First-principles data

Task: estimate the r2SCAN meta-GGA result for trigonal InAgAsCl (P3m1) (+1% (0001) biaxial strain).
Answer: average volume per atom 28.4 A^3/atom

Q: What does DFT (PBEsol) give for TaTi3Si4 (Pmmm) (+1.6% uniaxial strain along [100])?
A: The average volume per atom is 14.6 A^3/atom.

Task: estimate the DFT (PBE) result for tetragonal TiZrBa2O6 (P4mm).
Answer: average volume per atom 14.2 A^3/atom

Q: What does PET-OMat-S (machine-learned potential) give for rock-salt PbTe (Fm-3m)?
A: The average volume per atom is 35.5 A^3/atom.
When PbTe (Fm-3m) is measured, the volume is 33.90 Å³/atom (diffraction).